DFT results

Calculations on Ba3Nb2TiO9 [P-3m1] with DFT-PBEsol (remark: without LO-TO splitting) yield a highest optical phonon frequency at Γ of 664 cm⁻¹.
With SevenNet-0 (machine-learned potential), we obtain for Pt3Au8 [C2/m] (remark: without LO-TO splitting) a highest optical phonon frequency at Γ of 112 cm⁻¹.
With DFT-PBEsol, we obtain for tetragonal MgHg2ZnTe4 [P-4m2, no. 115] (remark: without LO-TO splitting) a highest optical phonon frequency at Γ of 269 cm⁻¹.
Calculations on trigonal Cd3Ag2Zn2P4 [P-3m1, no. 164] with PET-OMat-S (machine-learned potential) (remark: without LO-TO splitting) yield a highest optical phonon frequency at Γ of 257 cm⁻¹.
Calculations on hexagonal TiWIr6 [P-6m2, no. 187] with DFT-HSE06 (remark: without LO-TO splitting) yield a highest optical phonon frequency at Γ of 258 cm⁻¹.
Calculations on rhombohedral Au2TaSe [R-3m, no. 166] with DFT-PBEsol (remark: without LO-TO splitting) yield a highest optical phonon frequency at Γ of 152 cm⁻¹.
Calculations on trigonal In3Ga4BSb8 [P3m1, no. 156] with PET-OMAD-S (machine-learned potential) (remark: without LO-TO splitting) yield a highest optical phonon frequency at Γ of 508 cm⁻¹.
With DFT-PBEsol, we obtain for orthorhombic SrIrRu [Imma, no. 74] (remark: without LO-TO splitting) a highest optical phonon frequency at Γ of 217 cm⁻¹.
Calculations on Fe3Co4Mn3 [P3m1] with MACE-MPA-0 (machine-learned potential) (remark: without LO-TO splitting) yield a highest optical phonon frequency at Γ of 223 cm⁻¹.
With rVV10, we obtain for CS2 [Cmce] (remark: without LO-TO splitting) a highest optical phonon frequency at Γ of 1512 cm⁻¹. Measurements on CS2 (Cmce) find a highest zone-centre phonon of 1530 cm⁻¹ (ATR infrared).
Calculations on CoMn3 [P4/nmm] with DFT-PBEsol (remark: doubtful; without LO-TO splitting) yield a highest optical phonon frequency at Γ of 289 cm⁻¹.
With PET-OMat-S (machine-learned potential), we obtain for tetragonal TaPd5Si [P4/mmm, no. 123] (remark: without LO-TO splitting) a highest optical phonon frequency at Γ of 328 cm⁻¹.